| crystal | symmetry | case | method | remark | result | observed |
|---|---|---|---|---|---|---|
| NaNpGeO6 | P312 | - | r²SCAN | - | energy above competing phases 213 meV/atom | - |
| LiEu2IrO6 | P21/c | - | PBE | - | magnetic moment 1.00 μB/atom | - |
| BaCdO2 | Pnma | - | an optimally tuned hybrid (PBE-based, with a spin-orbit correction) | - | computed excess of the least direct gap over the band gap, by the optimally tuned hybrid 0.10 eV | - |
| Li5TcO6 | C2/m | - | r²SCAN | - | Bader charge of O -1.20 e | - |
| SrCaFe2O5 | P4/mmm | - | r²SCAN | - | largest atomic moment 3.54 μB; magnetisation 0.00 T; lead of parallel spins over the best other order -367 meV per magnetic atom | - |
| MnGeN2 | I-42d | transition: Néel | PBE+U linear response, mean field | - | mean-field Néel temperature by linear response 694 K | - |
| MgSiO2(OH)2 | Pm | - | an optimally tuned hybrid | - | computed band gap 8.80 eV | - |
| MnSnWO6 | P4_2nm | - | r2SCAN+U | - | magnetic moment 0.56 μB/atom | - |
| NaTl2MoF6 | Fm-3m | - | r2SCAN+U | - | volume 16.0 Å³/atom | volume 16.17 Å³/atom (diffraction) |
| NaPbFe2O6 | Fm-3m | - | r²SCAN | - | energy above competing phases 115 meV/atom; states at Fermi level 0.23 per eV per atom | - |
| GdPt2Si2 | P4/nmm | - | r2SCAN+rVV10 | the magnetic order is undecided | largest atomic moment 7.09 μB; magnetisation 0.00 T; size of the spin polarisation at Fermi level 0.0 %; lead of parallel spins over the best other order -2 meV per magnetic atom | - |
| Ni2SeS | P-6m2 | - | r²SCAN | - | formation energy -0.40 eV/atom | - |
| NiPd3S4 | P42/m | - | r²SCAN | - | computed band gap 0.26 eV | - |
| MnB2O4 | P2_1 | - | r2SCAN+U | - | volume 8.8 Å³/atom | - |
| TaN2H | Pnma | - | r2SCAN+D4 | - | formation energy -0.91 eV/atom | - |
| Cd3Mn2O5 | C2/m | start: HSE06 | G0W0@HSE06 | - | band gap by G0W0 from HSE06 1.42 eV; least direct gap within one spin by G0W0 from HSE06 1.60 eV; splitting of the conduction edge between the spins by G0W0 from HSE06 0.00 eV; splitting of the valence edge between the spins by G0W0 from HSE06 0.00 eV | - |
| K4ZnFe2GeO8 | P1 | - | r²SCAN | - | computed least direct gap 2.39 eV | - |
| Hf2GeO6 | C2/c | - | PBE | - | formation energy -2.74 eV/atom | - |
| BaHgSe2 | Pmc21 | - | r²SCAN | - | volume 32.3 Å³/atom | volume 30.76 Å³/atom (153 K, diffraction) |
| BaLu2PtO5 | P4/mbm | - | HSE06 | - | computed least direct gap 4.18 eV | - |
| Ra2BaTiS5 | Fmmm | - | r2SCAN+rVV10 | - | density 5.15 g/cm³; energy above competing phases 2 meV/atom; cohesive energy 5.06 eV/atom | - |
| Sc5Si3 | P6_3/mcm | - | r²SCAN | - | volume 19.6 Å³/atom | - |
| Rb2CuPdCl6 | P21 | - | r2SCAN+rVV10 | - | formation energy -1.39 eV/atom | - |
| AcNiF7 | P2_1 | - | r²SCAN | - | formation energy -2.97 eV/atom | - |